DFT results

- Y2Fe2B2C (C2/m): r2SCAN meta-GGA theoretical band gap 0.00 eV
- scheelite-type NaBiMo₂O₈ (I-4): r2SCAN+rVV10 theoretical band gap 2.80 eV
- Sc₃V₂Si₄ (P2₁/c): DFT (PBE) net magnetic moment 0.00 μB per atom
- Rb4OIBr (I4mm): r2SCAN+rVV10 net magnetic moment 0.00 μB per atom
- K₂Ti₆O₁₃ (C2/m): r2SCAN+rVV10 formation energy -3.20 eV per atom
- NaMgCl₃ (R-3): r2SCAN+rVV10 net magnetic moment 0.00 μB per atom
- KCo₂O₄ (P2₁/m): r2SCAN meta-GGA formation energy -1.47 eV per atom
- Ba4CdZnP4 (I222): r2SCAN+rVV10 density 4.82 g/cm³, energy above competing phases 30 meV/atom, cohesive energy 3.68 eV/atom
- ErFe2Si2 (I4/mmm): DFT (PBE) density 7.56 g/cm³, energy above competing phases -55 meV/atom, states at Fermi level 0.90 per eV per atom
- FeO (Immm), element: Fe: PBEsol+U+V mean U by linear response 6.64 eV, mean V to the ligands by linear response 0.71 eV, d share of the valence-band top by PBEsol+U+V 46 %
- KLi(NO₃)₂ (R-3): r2SCAN meta-GGA density 2.25 g/cm³, energy above competing phases 16 meV/atom, cohesive energy 3.93 eV/atom
- PF5 (P63/mmc): r2SCAN+D3 formation energy -2.80 eV per atom
- L21 Co₂TiSi, double counting: fixed, kelvin: 600: PBEsol+DMFT at 600 K with a fixed double counting, paramagnetic paramagnet's gap by DMFT 0.0 eV, mass enhancement by DMFT 1.8, electronic heat capacity coefficient γ by DMFT, per formula unit 21.9 mJ/(mol K²), paramagnet's largest lasting local moment along one axis by DMFT 0.5 μB, largest instantaneous local moment along one axis by DMFT 1.57 μB
- CuFeCr4S8 (F-43m): r2SCAN meta-GGA density 3.99 g/cm³, energy above competing phases -20 meV/atom, cohesive energy 4.24 eV/atom
- SrGa2GeSe6 (P1): HSEsol net magnetic moment 0.00 μB per atom
- LiLa₂MnO₆ (R-3): r2SCAN+U theoretical band gap 0.00 eV
- FeN (P42/mmc): r2SCAN meta-GGA net magnetic moment 0.00 μB per atom
- Cs₂AgVS₄ (Fddd): r2SCAN+rVV10 volume 30.3 Å³ per atom [measured: volume 30.87 Å³/atom (diffraction)]
- Ce₂UO₆ (P-3m1): r2SCAN meta-GGA net magnetic moment 0.22 μB per atom
- KTl₂VO₄ (P-1): r2SCAN+rVV10 volume 19.1 Å³ per atom
- tolovkite (IrSbS): vdW-DF3-opt2 net magnetic moment 0.00 μB per atom
- WCoSi (Imma): r2SCAN meta-GGA energy above competing phases 9 meV/atom, states at Fermi level 0.46 per eV per atom
- Ba₂CO₄ (Pnma): r2SCAN meta-GGA net magnetic moment 0.00 μB per atom
- ClO2F (P-1): r2SCAN+rVV10 formation energy -0.32 eV per atom
- La₂CrO₆ (I-42m): r2SCAN meta-GGA volume 15.8 Å³ per atom [measured: La2CrO6 (C2/c): volume 14.26 Å³/atom (diffraction)]
- paramelaconite (Cu₄O₃): r2SCAN+rVV10 volume 11.7 Å³ per atom [measured: volume 12.09 Å³/atom (diffraction)]
- ThCl₂F₂ (C2/m): PET-MAD, harmonic, on a structure that the potential relaxed and DFT didn't lowest optical phonon at Γ (negative if imaginary) by a learned potential 8 cm⁻¹, highest phonon at Γ without the LO shift by a learned potential 486 cm⁻¹, lowest phonon among the waves that double the cell (negative if imaginary) by a learned potential 3 cm⁻¹, most imaginary phonon (negative, or 0 if there is none) by a learned potential 0 cm⁻¹, top of the phonon spectrum by a learned potential 487 cm⁻¹, mean phonon frequency by a learned potential 205 cm⁻¹
- CrBSe₃ (P6₃/m): DFT (PBE) formation energy -0.23 eV per atom
- RbMn2I3Br2 (C2): a study of an altermagnet's splitting in HSE06 (with r2SCAN's k-mesh correction) mean altermagnetic splitting in HSE06 0.038 eV
- BeSiN₂ (P3m1): HSE06 hybrid DFT theoretical band gap 4.19 eV
- Na2Au3Cd14 (R-3m): r2SCAN meta-GGA volume 22.0 Å³ per atom
- CsScBr₃ (P6₃/mmc): r2SCAN+rVV10 volume 32.2 Å³ per atom